C13H8F2O (C2/c): theory against experiment

### Volume
| source | value | notes |
|---|---|---|
| r2SCAN+rVV10 | 9.92 Å³/atom | calculated |
| measured | 10.87 Å³/atom | 295 K, diffraction |